Computed values

Calculations on beta-FeSO<sub>4</sub> with optB88-vdW (remark: in its own antiferromagnetic order) yield a net spin moment of 0.0 μ_B/atom.

With revTPSS, we obtain for aragonite-type PbCO<sub>3</sub> a V/N of 14 Å³/atom. Experimentally, it has a volume of 13.50 Å³/atom (diffraction).

With PBE0, we obtain for Bi<sub>2</sub>Ge<sub>3</sub>O<sub>9</sub> (P6<sub>3</sub>/m) a heat of formation of -1.6 eV atom⁻¹.

Calculations on seligmannite PbCuAsS<sub>3</sub> (r²SCAN-relaxed geometry) with CAM-B3LYP yield a computed VBM–CBM gap of 4.2 eV. In the lab, PbCuAsS3 (Pmn21) shows a band gap of 1.33 eV (295 K).